| Crystal | Space group | Case | Theory | Result | experiment |
|---|---|---|---|---|---|
| Li4WO5 | P-1 | - | r2SCAN | depth of the self-trapped hole's level 2.57 eV; hole self-trapping energy 0.97 eV; depth of the level of a hole self-trapped on O 2.57 eV | - |
| NbAcO$_4$ | No. 88 | - | r2SCAN | density 6.94 g/cm³; energy above competing phases -104 meV/atom; cohesive energy 6.96 eV/atom | - |
| thortveitite-type magnesium pyroarsenate | No. 12 | - | r2SCAN+U | elongation of the equilibrium shape 1.384; flatness of the equilibrium shape 1.29; share of the equilibrium shape on its main form of face 57 %; mean surface energy of the equilibrium shape 0.75 J/m²; formation energy of a 5 nm particle -2.066 eV per atom; sphericity of the equilibrium shape 0.87 | - |
| Cu$_2$Hf(112) slab | No. 139 | - | r2SCAN | surface energy 2.0 J/m2 | - |
| trirutile-type nickel tantalate | - | - | r2SCAN+rVV10 | volume 11 Å³/atom | volume = 11.33 Å³/atom (diffraction) |
| Rh$_2$Ni(011) slab | No. 71 | - | r2SCAN | surface energy 2.4 J/m2 | - |
| TiPb$_3$O$_5$ | No. 4 | K$_\text{Pb}$ | r2SCAN, against HSE06's band edges | defect's acceptor level, above the valence-band top 0.64 eV; defect's deepest level, from the nearer band edge 0.64 eV; peak of the defect's emission 2.13 eV; defect's classical barrier to capture 1.45 eV | - |
| Ni$_9$Ca$_5$P$_7$ | No. 174 | - | r2SCAN+rVV10 | elongation of the equilibrium shape 1.46; flatness of the equilibrium shape 1; share of the equilibrium shape on its main form of face 53 %; mean surface energy of the equilibrium shape 1.108 J/m²; formation energy of a 5 nm particle -0.712 eV per atom; sphericity of the equilibrium shape 0.92 | - |
| Ir$_7$NiN$_{16}$ | No. 1 | - | r2SCAN | volume 9 Å³/atom | - |
| Al$_2$Ti$_5$C$_3$ MAX phase(0001) slab | - | - | RPBE | adsorption energy of H by RPBE -1.271 eV | - |
| vysotskite (palladium sulfide) | - | - | r2SCAN+rVV10 | calculated least direct gap 0.30 eV | band gap = 1.6 eV (approximate, n-type) |
| Ga10Ge2O19 | P1 | - | r2SCAN | bulk modulus 101 GPa | - |